Q: What does PBEsol give for Hg6S3Se2Te (R3m) (remark: without LO-TO splitting)?
A: The highest zone-center phonon is 269 cm⁻¹.

Task: estimate the HSE06 result for rhombohedral BaSb2As2O11 (R-3m) (remark: without LO-TO splitting).
Answer: highest zone-center phonon 1077 cm⁻¹

Task: estimate the rVV10 result for monoclinic CuSn2O2Cl2 (C2/m) (remark: without LO-TO splitting).
Answer: highest zone-center phonon 487 cm⁻¹

Task: estimate the SevenNet-l3i5 (machine-learned potential) result for monoclinic ordered Cd0.5Hg0.5Se0.25S0.5Te0.25 (Pm) (+1% uniaxial strain along [010]) (remark: without LO-TO splitting).
Answer: highest zone-center phonon 240 cm⁻¹

Q: What does GAM give for Li3PO4 (I-42m) (remark: without LO-TO splitting)?
A: The highest zone-center phonon is 984 cm⁻¹.
As measured, Li3PO4 (Pnma) has a highest zone-centre phonon of 1153 cm⁻¹ (powder, infrared absorption).

Task: estimate the SevenNet-0 (machine-learned potential) result for Li2GeSe3 (Imm2) (remark: without LO-TO splitting).
Answer: highest zone-center phonon 291 cm⁻¹

Task: estimate the r2SCAN result for tetragonal CuMoTiHf (P4mm) (remark: without LO-TO splitting).
Answer: highest zone-center phonon 276 cm⁻¹

Q: What does PBEsol give for rhombohedral Zn2Au2Pd (R-3m) (at 3 GPa) (remark: without LO-TO splitting)?
A: The highest zone-center phonon is 193 cm⁻¹.

Task: estimate the PBEsol result for orthorhombic ordered GaP0.25Sb0.75 (Amm2) (remark: without LO-TO splitting).
Answer: highest zone-center phonon 311 cm⁻¹

Q: What does r2SCAN give for orthorhombic Li3PSe4 (Pmn2_1) (remark: without LO-TO splitting)?
A: The highest zone-center phonon is 448 cm⁻¹.

Task: estimate the PET-MAD-S 1.6 (machine-learned potential) result for cubic SnHgMg2 (Fm-3m) (remark: without LO-TO splitting).
Answer: highest zone-center phonon 174 cm⁻¹

Task: estimate the HSE06 result for orthorhombic ordered Cd0.5Zn0.5S (Pmn2_1) (remark: without LO-TO splitting).
Answer: highest zone-center phonon 318 cm⁻¹

Task: estimate the MACE-MPA-0 (machine-learned potential) result for cubic SnS2 (Fd-3m) (remark: without LO-TO splitting).
Answer: highest zone-center phonon 316 cm⁻¹
Measurements on SnS2 (P-3m1) find a highest zone-centre phonon of 339 cm⁻¹ (single crystal, room-temperature far-infrared reflectivity).

Task: estimate the EAM (force field) result for tetragonal CuCo2Ti3 (P4/mmm) (remark: without LO-TO splitting).
Answer: highest zone-center phonon 269 cm⁻¹

Q: What does r2SCAN give for rhombohedral In2Al5As4Bi3 (R3m) (-1.6% uniaxial strain along [1-100]) (remark: without LO-TO splitting)?
A: The highest zone-center phonon is 364 cm⁻¹.

Q: What does PBEsol give for InGa2Al3As6 (Pmm2) (remark: without LO-TO splitting)?
A: The highest zone-center phonon is 367 cm⁻¹.

Q: What does r2SCAN give for monoclinic BiNi2PO7 (Cm) (on the lattice of Ni2VPO7) (remark: without LO-TO splitting)?
A: The highest zone-center phonon is 1191 cm⁻¹.

Task: estimate the r2SCAN result for rhombohedral NiPtCoSi3 (R3m) (remark: without LO-TO splitting).
Answer: highest zone-center phonon 380 cm⁻¹

Task: estimate the r2SCAN result for BaSbAsO6 (P312) (at 16 GPa) (remark: without LO-TO splitting).
Answer: highest zone-center phonon 772 cm⁻¹

Q: What does r2SCAN give for defect chalcopyrite In2CdTe4 (I-4) (at 4 GPa) (remark: without LO-TO splitting)?
A: The highest zone-center phonon is 195 cm⁻¹.
In experiments on In2CdTe4 (I-42m) at ambient pressure, the highest zone-centre phonon is 169 cm⁻¹ (infrared reflectivity).

Q: What does PET-OMat-S (machine-learned potential) give for monoclinic ordered Y2In1.5Ga0.5Se (Pm) (remark: without LO-TO splitting)?
A: The highest zone-center phonon is 221 cm⁻¹.

Task: estimate the PBEsol result for BaPtAuIn (R3m) (remark: without LO-TO splitting).
Answer: highest zone-center phonon 171 cm⁻¹

Task: estimate the PBEsol result for tetragonal ZnCuHfSc (P4mm) (remark: without LO-TO splitting).
Answer: highest zone-center phonon 213 cm⁻¹

Q: What does MACE-MPA-0+D3(BJ) (machine-learned potential) give for stannite-type InMn2CuSe4 (I-42m) (remark: without LO-TO splitting)?
A: The highest zone-center phonon is 208 cm⁻¹.